Simulation summary

With LDA, we obtain for monoclinic Pd₃Ni₅ (Pm) (+2.4% (001) biaxial strain) a magnetization M of 0.53 μ_B/atom. Calculations on tetragonal ScAg (P4/nmm) with PET-OMAD-S (machine-learned potential) (remark: without LO-TO splitting) yield a maximum zone-center phonon frequency (no LO-TO splitting) of 212 cm-1. Calculations on a 2D slab of ordered Zr₀.₅Ti₀.₅Se₂ with PBE (remark: doubtful) yield a mean density of states in a window of roughly ±0.2 eV centred on EF of 0.166 states/eV per atom. Calculations on cubic Sc₃LaB (Pm-3m) with LDA yield a mean atomic volume of 21.3 Å3/atom. Calculations on LuGaSb (Imma) with revPBE+D3(BJ) (remark: doubtful: it includes the strain energy of another functional's geometry) yield an E_f of -0.40 eV/atom. Calculations on hexagonal WN (P-6m2) with revPBE yield a mean atomic volume of 10.4 Å3/atom. Measurements on it find a volume of 10.23 Å³/atom (diffraction). With PBEsol, we obtain for rhombohedral KCu₃O₂ (R-3m) (under 2.5 GPa pressure) a lattice parameter along the a axis of 6.102 Å, a cell length c of 8.730 Å, a crystallographic density Dx of 4.632 g/cm3, an average distance from each atom to its closest neighbor of 1.924 Å and an average K-site bond length (2 nearest neighbors) of 2.499 Å. Calculations on δ′-NbN (+1% (0001) biaxial strain) with PBEsol yield a mean density of states in a window of roughly ±0.2 eV centred on EF of 0.220 states/eV per atom, a ⟨vF⟩ of 4.751 10⁵ m/s, an E_strain of 4.670 meV per atom and an average in-plane stress (σxx + σyy)/2 (tensile > 0) of 7.185 GPa. With r2SCAN, we obtain for hexagonal RbNiCl₃ (P6₃/mmc) (uniaxially strained by +2% along [0001]) an avg. transverse strain εT of -0.299 %. Calculations on cubic Sn₃Sb₂ (Pn-3m) (biaxially strained by +2% in the (001) plane, cell otherwise fixed) with WC (remark: doubtful: the k-mesh, or the interpolation on it, may be too coarse) yield a mean density of states in a window of roughly ±0.2 eV centred on EF of 0.292 states/eV per atom. Calculations on orthorhombic ordered Ge₀.₅Si₀.₅O₂ (Cmmm) (uniaxially strained by +1.6% along [100]) with HSE06@PBE yield a calculated minimum direct band gap of 4.953 eV. With PET-OMAD-S (machine-learned potential), we obtain for tetragonal RuCuAl₄ (P4/mmm) a mean atomic volume of 16.3 Å3/atom.